formula	space group	system	method	remark	result	expt.
U3Si	I4/mmm	C2/m before relaxation	r2SCAN meta-GGA	-	formation energy -0.26 eV atom⁻¹	U3Si (I4/mcm): formation enthalpy = -100 kJ/mol (fluorine bomb calorimetry)
Sc3Sn	Pm-3m	-	WC	-	density of states N(E) averaged over approximately E_F ± 0.2 eV 1.948 states/eV per atom; mean Fermi speed 1.968 10⁵ m/s; G_H 33.33 GPa; Hill-averaged Young's modulus 86.30 GPa; C11 99.17 GPa; C12 55.53 GPa	-
YNi4SnAl2	R-3m	-	DFT (PBEsol)	-	C33 109.8 GPa; C44 38.18 GPa; VRH Poisson's ratio 0.322; polycrystalline longitudinal sound velocity 4.884 km s⁻¹; transverse acoustic velocity v_T in polycrystalline form 2.503 km s⁻¹; Debye characteristic temperature from elastic data 336.8 K	-
W2SSe3	P3m1	-	r²SCAN-L	doubtful: it includes the strain energy of another functional's geometry	energy relative to the Imm2 ordering 4.603 meV per atom	-
TiCoCu	I4mm	at a pressure of 2.5 GPa	r2SCAN meta-GGA	-	density of states N(E) averaged over approximately E_F ± 0.2 eV 0.609 states/eV per atom; mean Fermi speed 2.680 10⁵ m/s; spin polarisation near the Fermi level -45.67 %; largest local magnetic moment (spin contribution) 1.235 μB	-
W2TiS2Se2Te2	P3m1	-	DFT-LDA	-	computed band gap E_g 0.00 eV	-
Ag2CuPS4	I-42m	-	DFT (PBEsol)	-	V/N 19.4 Å³ per atom	-
hexagonal-diamond Ge	P63/mmc	+4.5% biaxial strain in the (11-20) plane	DFT-LDA	-	strain energy E_s 42.74 meV per atom; average in-plane stress (σ_xx + σ_yy)/2 (tensile > 0) 6.287 GPa	-
PdPt2Si4	R-3m	-2.4% biaxial strain in the (0001) plane, other dimensions held	DFT (PBEsol)	-	density of states N(E) averaged over approximately E_F ± 0.2 eV 0.322 states/eV per atom; strain energy E_s 23.20 meV per atom; average in-plane stress (σ_xx + σ_yy)/2 (tensile > 0) -10.36 GPa	-
Cd3ZnSSe3	P3m1	-0.75% axial strain in the [1-100] direction	PBE0-1/3	-	computed band gap E_g 2.77 eV	-
Cr4CoNiB4	Pmmm	+2% biaxial strain in the (100) plane	r2SCAN meta-GGA	-	a 2.964 Å; b-axis lattice constant 4.437 Å; c lattice constant 6.719 Å; mass density 6.932 g/cm3; average nearest-neighbor distance 1.968 Å; minimum distance from Co to its nearest neighbors 1.998 Å	-
HfNi4Li	F-43m	-	PBEsol+DMFT	-	largest paramagnetic-state d-shell local moment at long times 0.089 μB; largest instantaneous d-electron local moment 1.014 μB; mass enhancement m*/m 1.419	-
Fe2MnNi	Fm-3m	on the lattice of Fe2MnPt	WC	-	density of states N(E) averaged over approximately E_F ± 0.2 eV 1.138 states/eV per atom; mean Fermi speed 2.301 10⁵ m/s; spin polarisation near the Fermi level -59.31 %; largest local magnetic moment (spin contribution) 2.986 μB	-
H4SnNBr3	R3	-	DFT (PBEsol)	-	formation energy -0.73 eV atom⁻¹	-
Mg3CdZn3O7	R3m	(0001) biaxial strain, ε = -1.2%	MACE-MPA-0 (machine-learned potential)	-	strain energy E_s 2.474 meV per atom; average in-plane stress (σ_xx + σ_yy)/2 (tensile > 0) -2.600 GPa	-
CCl2OS	P21/c	-	rVV10	-	V/N 20.9 Å³ per atom	volume = 22.16 Å³/atom (130 K, diffraction)
MgAu2SiSe4	I-42m	-	CAM-B3LYP	-	computed smallest direct gap 3.351 eV	-
C8H18N2O4	C2/m	-	mTASK	-	computed band gap E_g 6.84 eV	-
PtBi2SnO6	R3	-	MACE-MPA-0 (machine-learned potential)	without LO-TO splitting	top zone-centre optical mode 458 cm^-1	-
Nb5CN4	R-3m	-	r2SCAN meta-GGA	-	a 3.137 Å; c lattice constant 38.27 Å; mass density 8.136 g/cm3; average nearest-neighbor distance 2.196 Å; minimum distance from Nb to its nearest neighbors 2.177 Å; first-shell Nb bond distance (max.) 2.283 Å	-
LiTaSe3	R3c	-	DFT (PBEsol)	-	lowest zone-centre optic mode frequency (negative when imaginary) 44.27 cm^-1	-
MgZn4O5	Immm	-	r2SCAN meta-GGA	-	formation energy -1.86 eV atom⁻¹	-
C6H3Cl3	C2/c	-	HSE06+D3	-	V/N 15.2 Å³ per atom	-
Ru6CoCu	Pm-3	-	DFT-LDA	-	density of states N(E) averaged over approximately E_F ± 0.2 eV 1.335 states/eV per atom; spin polarisation near the Fermi level 6.45 %; largest local magnetic moment (spin contribution) 1.317 μB	-
PbMn2Cl6	P-31m	+1% axial strain in the [0001] direction	DFT-LDA	-	net magnetization 1.11 Bohr magnetons per atom	-
Zr4CuIn3	P4/mmm	-	optPBE-vdW	-	density of states N(E) averaged over approximately E_F ± 0.2 eV 0.647 states/eV per atom	-
ZnS	P63mc	at 10 GPa	MACE-MPA-0 (machine-learned potential)	-	V/N 18.2 Å³ per atom	ZnS (8-layer polytype, P63mc) at ambient pressure: volume = 19.71 Å³/atom (diffraction)
Ga3B2As4Sb	Cm	on the lattice of In3B2As4Sb	GW (G₀W₀@r²SCAN)	-	computed smallest direct gap 0.761 eV	-
Mg4Sc5Ni	P4/mmm	-	r2SCAN meta-GGA	-	formation energy -0.13 eV atom⁻¹	-
C44H34N2S6	P-1	-	HSE06+D3(BJ)	-	computed smallest direct gap 0.360 eV	-
SrGa6	Pm-3m	-	r2SCAN meta-GGA	-	computed band gap E_g 0.00 eV	-
CrPt3Te8	C2/m	-	BEEF-vdW	-	net magnetization 0.24 Bohr magnetons per atom	-